First-principles data

## MnCo7 [Fm-3m], +1% biaxial strain in the (110) plane
GGA-PBEsol results
calculated band-gap energy: 0.0 eV

## hexagonal vanadium disilicide
GGA-PBEsol results
average volume per atom: 12 Å^3/atom
experiment: volume = 12.82 Å³/atom (diffraction)